Computed values

| compound | symmetry | case | method | remark | result | lab value |
|---|---|---|---|---|---|---|
| Hg2La3 | I4/mmm | - | r²SCAN | - | ΔH_f -0.46 eV/atom | - |
| Ag2LuSe6Sr2Y | Cm | - | HSE06 | - | calculated E_g 1.48 eV | - |
| Fe2Mg3MnPt6 | Cmmm | - | HSE06 | not the ground state | calculated E_g 0.00 eV | - |
| ordered In0.25Ga0.75Sb | Cm | - | PBEsol | - | ΔH_f -0.10 eV/atom | - |
| CsNdSe2 | R-3m | - | PBEsol | - | mean atomic volume 33.2 Å^3/atom | - |
| gamma-CuTi-type AgTi | - | +2.4% strain along [110], no Poisson relaxation | LDA | - | DOS within ~0.2 eV of E_F 0.483 states/eV per atom; mean Fermi velocity ⟨v_F⟩ 3.750 10⁵ m/s | - |
| MgO4Ti2 | Fd-3m | +2% strain along [001], no Poisson relaxation | r2SCAN-L | - | DOS within ~0.4 eV of E_F 0.644 states/eV per atom; energy relative to the unstrained structure 2.957 meV per atom; applied uniaxial stress (σ > 0 for tension) 5.007 GPa | - |
| C2NVZr2 | I4/mmm | - | MACE-MPA-0 (machine-learned potential) | - | single-crystal elastic constant C44 141.4 GPa; VRH Poisson's ratio 0.233; polycrystalline longitudinal elastic wave velocity v_l 8.498 km s⁻¹; transverse acoustic velocity v_T in polycrystalline form 5.015 km s⁻¹; Debye temperature from elastic constants 722.9 K | - |
| Bi12SnO20 | I23 | - | HISS | - | lowest ω_opt(Γ) (< 0 if imaginary) 40.43 cm^-1 | - |
| Si11Sn | Pmm2 | - | PBEsol | - | ΔH_f 0.04 eV/atom | - |
| ordered Ga0.375Al0.625P | R3m | - | PET-OMAD-S (machine-learned potential) | - | ΔH_f -0.50 eV/atom | - |
| ordered PdSe0.75S1.25 | P3m1 | - | r2SCAN+rVV10 | - | DOS within ~0.4 eV of E_F 0.331 states/eV per atom | - |
| Y5Zn | P4/mmm | - | r²SCAN | - | unit-cell parameter a 3.582 angstrom; length of lattice vector c 13.98 angstrom; mass density 4.719 g/cm^3; average nearest-neighbor distance ⟨d_NN⟩ 3.328 angstrom; average distance between Zn and its 8 nearest neighbours 3.073 angstrom | - |
| KAlO2 | Pna21 | - | MACE-MPA-0+D3(BJ) (machine-learned potential) | - | mean atomic volume 14.7 Å^3/atom | KAlO2 (Pbca): volume = 14.35 Å³/atom (300 K, diffraction) |
| N2TaTi3 | Imm2 | - | HSE06 | - | calculated E_g 0.00 eV | - |
| ordered Zn0.5Mg0.5 | R-3m | - | r2SCAN+D3(BJ)-ATM | - | calculated E_g 0.00 eV | Zn0.5Mg0.5 (oP4 (AuCd type), Pmma): band gap = 0 eV (a metal, no gap) |
| ordered Mg0.5Cd0.5S0.25Te0.75 | Pmm2 | - | r²SCAN | without LO-TO splitting | highest phonon wavenumber at q = 0 (without LO–TO splitting) 326 cm^-1 | - |
| Ca2IO5 | C2 | - | PBEsol | without LO-TO splitting | highest phonon wavenumber at q = 0 (without LO–TO splitting) 653 cm^-1 | - |
| Ni2YZn3 | Cmmm | - | PET-OMat-S (machine-learned potential) | - | ΔH_f -0.37 eV/atom | - |
| MnFeZn4 | P4/mmm | - | r²SCAN | - | calculated E_g 0.00 eV | - |
| 2H-CSi | - | +4.5% [11-20]/[1-100] shear strain | PBEsol | - | energy relative to the unstrained structure 12.82 meV per atom; τ_shear 8.819 GPa | - |
| CsF6Fr2Sc | I4/m | - | r²SCAN | - | ΔH_f -3.53 eV/atom | - |
| MgHg3SeTe3 | R3m | - | PBEsol | - | mean atomic volume 32.5 Å^3/atom | - |
| C2LaNY2 | P-3m1 | ε_biax = -2% in the (0001) plane | PBEsol | - | lowest ω_opt(Γ) (< 0 if imaginary) 107.8 cm^-1 | - |
| Ba2O7P2 | C2/m | keeping the Sr2P2O7 lattice | r2SCAN+D3(BJ) | - | lowest ω_opt(Γ) (< 0 if imaginary) -108.1 cm^-1; ε_∞ (isotropic average) 2.873; orientationally averaged refractive index in the long-wavelength limit 1.695 | - |
| HgTe | F-43m | ε_biax = -4.5% in the (001) plane | r²SCAN | - | calculated E_g 0.00 eV | unstrained HgTe (F-43m): band gap = 0.0 eV (300 K) |
| AuCoNa2O4 | Cm | ε_biax = +1.5% in the (100) plane | HSE06 | - | longest Na bond length in the first coordination shell 2.652 angstrom; lattice strain perpendicular to the (100) planes -0.193 % | - |
| stannite Cu2CdSiTe4 | I-42m | - | PBEsol | - | ΔH_f -0.14 eV/atom | - |
| HfIn3Y2 | P4/mmm | - | PET-OMAD-S (machine-learned potential) | - | ΔH_f -0.42 eV/atom | - |
| wurtzite-derived MoN4Zn3 | - | ε_biax = -1% in the (001) plane | r2SCAN+SOC | - | energy relative to the unstrained structure 2.234 meV per atom; ⟨σ_∥⟩ (tension positive) -2.987 GPa | - |
| MoPt2 | Immm | [100] axis strained uniaxially by -0.5% | PBEsol+SOC | - | DOS within ~0.2 eV of E_F 0.632 states/eV per atom; mean Fermi velocity ⟨v_F⟩ 4.889 10⁵ m/s | - |
| KRbGa2F6 | P1 | - | r²SCAN | - | ε_∞ (isotropic average) 2.137; orientationally averaged refractive index in the long-wavelength limit 1.462 | - |